Calculated properties

rhombohedral ordered Mg₀.₅Zn₀.₅O in R3m, #160, under biaxial strain of +2% in the (10-10) plane
functional: PBE0@PBE
calculated bandgap energy: 3.92 eV
experiment: Mg0.5Zn0.5O (alloy, P63mc): band gap = 4.5 eV (film)

MnCl2 in P-3m1
functional: DFT-LDA
remark: not the ground state
mean atomic volume: 20.5 Å^3/atom

orthorhombic Ag1 Cu1 Hg1 I4 in P222, #16, under biaxial strain of +1.6% in the (100) plane
functional: SevenNet-l3i5 (machine-learned potential)
strain energy: 0.830 meV/atom
average of the two in-plane principal stresses (tension taken as positive): 0.220 GPa

monoclinic Al3 As2 P1 in Cm, #8
functional: GGA-PBEsol
remark: doubtful
average electron effective mass: 0.31 m_e

GeBiSbTe4, sheet
functional: HSE06 hybrid DFT
calculated bandgap energy: 0.57 eV

tetragonal PTO in P4mm, #99
functional: r2SCAN meta-GGA
remark: doubtful: it relaxed to a cell whose proportions differ from the given one's by over 8%
calculated bandgap energy: 2.13 eV

tetragonal lithium indium telluride in P-4m2, #115
functional: GGA-PBE
density: 4.638 g cm⁻³
mean NN distance: 2.776 Å
unit-cell parameter a: 4.539 Å
unit cell dimension c: 6.552 Å
⟨d⟩ from the Li site to its 4 NNs: 2.752 Å
experiment: LiInTe2 (tetragonal, I-42d): density = 4.87 g/cm³

monoclinic Cd1 O6 Si2 Sn1 in C2/c, #15
functional: r2SCAN meta-GGA
E_f: -2.33 eV atom⁻¹

cubic BaNbO₃, uniaxial [110] strain of -0.75%
functional: GGA-PBE
electronic DOS in a window of about ±0.2 eV centered on the Fermi energy: 0.256 states/eV per atom
strain energy: 0.542 meV/atom
σ (uniaxial, tension positive): -1.635 GPa

LuGa3O6 in R3
functional: GGA-PBEsol
calculated direct gap Eg,dir: 2.759 eV

trigonal ordered Cd₀.₇₅Zn₀.₂₅Se₀.₅Te₀.₅ in P3m1, #156
functional: Stillinger-Weber (force field)
K0: 49 GPa

tetragonal O4 Sn3 Zn1 in P4mm, #99
functional: MACE-MPA-0+D3(BJ) (machine-learned potential)
remark: doubtful: the cell is unstable against strain in DFT
C11: 89.78 GPa
C12: 69.38 GPa
C13: 19.79 GPa
C33: 25.20 GPa
C44: -14.07 GPa

scotlandite (lead sulfite), under biaxial strain of +1.5% in the (010) plane
functional: GGA-PBEsol
largest O–ligand distance in the first coordination shell: 1.548 Å
strain along the (010) plane normal: -1.052 %

tetragonal Ba1 O6 Pb1 Sn2 in P4/mmm, #123, uniaxial [110] strain of +0.8%
functional: HSE06@PBE
calculated direct gap Eg,dir: 3.485 eV

magnesium iodide, two-dimensional crystal
functional: r2SCAN meta-GGA
ionization potential (IP): 6.80 eV

4H-SiC in P63mc, -2.4% uniaxial strain along [0001]
functional: GGA-PBE
mean atomic volume: 10.3 Å^3/atom
experiment: unstrained SiC (R3m): volume = 10.33 Å³/atom (diffraction)

orthorhombic Cu4 In3 Sn1 in Pmm2, #25, uniaxial [001] strain of +1.2%
functional: GGA-PBE
remark: doubtful
strain energy: 0.707 meV/atom

cubic BTO, under biaxial strain of +1.6% in the (110) plane
functional: GGA-PBE
mean atomic volume: 13.3 Å^3/atom
experiment: unstrained BaTiO3 (Pm-3m): volume = 12.86 Å³/atom (diffraction)

VNbCN in R3m
functional: GGA-PBE
E_f: -0.78 eV atom⁻¹

trigonal Hf1 S1 Se3 Sn1 in P3m1, #156, under biaxial strain of +2% in the (0001) plane
functional: DFT-LDA
average electron effective mass: 0.41 m_e

orthorhombic Al1 In1 N3 Y1 in Imm2, #44
functional: PET-OMat-S (machine-learned potential)
lowest zone-center optical phonon frequency (negative if imaginary): -251.0 cm^-1

hexagonal P1 Sn1 Ti2 in P6₃/mmc, #194, lattice parameters set to Ti₂BSn values
functional: WC
calculated bandgap energy: 0.00 eV

Ge5Si9 in C2, +1.6% biaxial strain in the (001) plane
functional: PW91
calculated bandgap energy: 0.41 eV

orthorhombic ordered Hf₀.₅Zr₀.₅SiSe₄ in C222, #21
functional: GGA-PBE
average electron effective mass: 0.53 m_e